Calculated properties

Crystal; Symmetry; Case; Theory; Remark; Cell volume per atom [Å^3/atom]; measured
trigonal HfZrSe4; P-3m1; -1% equibiaxial strain in (0001); PET-OMAD-S+D3(BJ) (machine-learned potential); -; 22.2; -
rhombohedral RbNiSbO4; R-3; -; PBE+U; -; 17.7; -
β-tin monosulfide; Cmcm; -1.5% equibiaxial strain in (100); MACE-MPA-0+D3(BJ) (machine-learned potential); -; 23.3; unstrained SnS (Pnma): volume = 24.31 Å³/atom (diffraction)
rhombohedral K4PCl; R-3m; -; r²SCAN; -; 38.0; -
Tl2SnCl6; Fm-3m; -; PBE; -; 29.9; volume = 27.53 Å³/atom (diffraction)
hexagonal SiPb; P6_3/mmc; -; PBE; -; 26.1; -
hexagonal GdAu4B; P6/mmm; -; PBE+U; -; 18.5; -
β-zinc pyrovanadate; -; -; LDA; doubtful: it relaxed to a cell whose proportions differ from the given one's by over 8%; 11.6; volume = 12.71 Å³/atom (diffraction)
cubic GaSb3N4; P-43m; -; LDA; -; 16.5; -
orthorhombic Pd4HfSi; Pmmn; -; MACE-MPA-0 (machine-learned potential); -; 15.8; -
LiZnPS4; I-4; -; PBEsol; -; 20.9; volume = 20.96 Å³/atom (diffraction)
trigonal GeBi2Sb2Se7; P3m1; +1% equibiaxial strain in (0001); LDA; -; 25.7; -